Compound, Space group, Case, measured, Theory, Remark, Formation energy [eV/atom]
KSbS2, C2/c, -, -, PBE, -, -0.75
Sn2SiHfO8, Pmmm, -, -, PBEsol, -, -2.29
monoclinic Pt1 S2 Se2 Sn1, #6, -, -, LDA, doubtful: it includes the strain energy of another functional's geometry, -0.46
orthorhombic Ge1 Hf2 O8 Sn1, #71, -, -, PBE, -, -2.55
monoclinic gallium aluminum oxide Ga3AlO6, #8, -, -, PBE, -, -2.13
SnSi2CGe2, Imm2, -, -, rev-vdW-DF2, doubtful: it includes the strain energy of another functional's geometry, 0.21
YSc2InN4, I-4m2, -, -, PET-OMat-S (machine-learned potential), -, -1.31
monoclinic Bi1 Br2 P2 V1, #6, -, -, PBE+D3(BJ), -, -0.26
Bi3 S6 Sb5 Se6, -, 2D sheet, -, PET-OMat-S (machine-learned potential), doubtful: it includes the strain energy of another functional's geometry, -0.27
tetragonal Sb1 Se3, #123, -, -, PBEsol, -, 0.10
rhombohedral indium telluride In4Te3, #166, -, "In4Te3 (Pnnm): formation enthalpy = -235.5 kJ/mol (powder, 298.15 K, bomb calorimetry of the reaction with Te to InTe)", PBEsol, -, -0.25
BaSbO2Cl, Cmcm, -, -, MACE-MPA-0 (machine-learned potential), -, -2.25